tetragonal NbHfF6 [P4/mmm], P4/mmm order with 33% unlike pairs by MACE-MPA-0 (machine-learned potential) => mean atomic volume 18.6 Å^3/atom
tetragonal Mg2SrBaSi2 [P4mm], -3.6% uniaxial strain along [100] by DFT (r2SCAN) => c lattice constant 7.849 Å, density ρ 3.429 g/cm3, mean nearest-neighbour (NN) spacing 2.949 Å, shortest Si–neighbor distance in the first coordination shell 2.737 Å, maximum first-shell bond length around silicon 2.839 Å, average strain perpendicular to the loading direction 0.846 %
cubic Co2Ta [Fd-3m], +1.5% biaxial strain in the (001) plane by DFT (PBEsol) => calculated energy band gap 0.00 eV
monoclinic Zn6Au2Mg [C2/m] by DFT (PBEsol) => average DOS within approximately ±0.2 eV of the Fermi level 0.271 states/eV per atom
WAu [Pm-3m] by EAM (force field) => mean atomic volume 17.0 Å^3/atom
monoclinic TiSnSe4 [C2] by rVV10 => average DOS within approximately ±0.4 eV of the Fermi level 0.396 states/eV per atom
AlB2-type TaB2, +2.4% uniaxial strain along [11-20] by DFT (PBEsol) => mean atomic volume 9.2 Å^3/atom [experiment: unstrained TaB2 (P6/mmm): volume = 8.81 Å³/atom (diffraction)]
Co4Ga [I4/m], spins alternating (001) planes by hybrid DFT (HSE06) => magnetization M 0.00 μB/atom
V2Sn [I4/mmm] by rSCAN => average DOS within approximately ±0.2 eV of the Fermi level 0.638 states/eV per atom, mean carrier speed at the Fermi energy 3.362 10⁵ m/s
orthorhombic SnMgS2 [Pmmm] by PET-OMat-S (machine-learned potential) => lowest optical phonon frequency at Γ (imaginary shown as negative) -64.84 1/cm
ilmenite-type SnZnO3 [R-3], -1% uniaxial strain along [0001] by DFT (PBEsol) => electron effective mass m* 0.19 m_e
rhombohedral MoMgN2 [R-3m], on the lattice of MgTiN2 by SevenNet-0 (machine-learned potential) => G_VRH 78.76 GPa, Hill-averaged Young's modulus 216.7 GPa, elastic stiffness constant C11 359.6 GPa, elastic stiffness constant C12 212.8 GPa, elastic stiffness constant C13 266.6 GPa, elastic stiffness constant C33 443.8 GPa
monoclinic GaCl3 [P2_1/c], at 8 GPa by rev-vdW-DF2 => lattice parameter a 5.519 Å, lattice parameter b 9.533 Å, c lattice constant 5.919 Å, density ρ 3.763 g/cm3, mean nearest-neighbour (NN) spacing 2.178 Å, average Ga-site bond length (4 nearest neighbors) 2.245 Å [experiment: GaCl3 (phase not stated) at ambient pressure: density = 2.47 g/cm³ (solid)]
triclinic CsB3S5 [P1], -3% uniaxial strain along [100] by optB88-vdW => electron effective mass m* 1.14 m_e
CuAu5In2 [Pmm2] by DFT (r2SCAN) => calculated energy band gap 0.00 eV
tetragonal HfCrF6 [I4/mmm], spins ferromagnetic by PBEsol+SOC => magnetization M 0.50 μB/atom
tetragonal AlCr2 [I4/mcm] by vdW-DF3-opt2 => mean atomic volume 13.0 Å^3/atom
MgGa2SiN4 [I-42m] by DSH => calculated energy band gap 4.75 eV
FePt2Pd [Pmmm], on the lattice of FePt2Ni by PBEsol+SOC => magnetization M 0.85 μB/atom
NbCo2Ir [Fm-3m] by DFT (r2SCAN) => magnetization M 1.09 μB/atom
orthorhombic Sn2Nb [Fddd], on the lattice of WSn2 by hybrid DFT (HSE06) => calculated energy band gap 0.00 eV [experiment: unstrained Sn2Nb (Fddd): band gap = 0 eV (a metal, no gap)]
tetragonal HgCu2SiSe4 [I-42m] by DFT (r2SCAN) (remark: doubtful: the gap is so narrow that the bands may be inverted) => electron effective mass m* 0.05 m_e
MoSnS4, two-dimensional crystal by DFT (PBEsol) => E_vac − EF 5.82 eV
monoclinic SnIrSe4 [P2/m] by rev-vdW-DF2 => Debye temperature from elastic constants 229.0 K
rhombohedral AgTi [R-3m] by PBEsol+DMFT => largest lasting magnetic moment of any d shell in the paramagnetic regime 0.369 μB, largest unscreened (instantaneous) d-shell local moment 1.736 μB, ratio of the quasiparticle effective mass to the band mass 1.298
tetragonal SnPd2SrP [I4mm], +1.2% biaxial strain in the (001) plane by MS2 => average DOS within approximately ±0.2 eV of the Fermi level 0.417 states/eV per atom
hexagonal Sn2NiPdLa2 [P-6m2] by AM05 => E_f -0.71 eV atom⁻¹
Ni9ZnBi2 [P4/mmm] by r²SCAN+SOC => average DOS within approximately ±0.4 eV of the Fermi level 0.636 states/eV per atom, largest single-site spin moment (m_max) 0.519 μB, largest absolute orbital contribution to an atom's magnetic moment 0.033 μB
wolframite WNiO4 by CHGNet 0.3.0 (machine-learned potential) => mean atomic volume 11.2 Å^3/atom [experiment: volume = 10.65 Å³/atom (diffraction)]
rhombohedral Cd2Pb3Se5 [R-3m] by DFT (r2SCAN) => electron effective mass m* 0.20 m_e
HfZr3NbN5 [Imm2] by DFT (r2SCAN) => lattice parameter a 3.200 Å, lattice parameter b 4.535 Å, c lattice constant 16.09 Å, density ρ 8.746 g/cm3, mean nearest-neighbour (NN) spacing 2.251 Å, shortest Zr–neighbor distance in the first coordination shell 2.267 Å
monoclinic Al6Nb [C2/m], +1.6% uniaxial strain along [001] by DFT (r2SCAN) => maximum first-shell bond length around niobium 2.872 Å, average strain perpendicular to the loading direction -0.340 %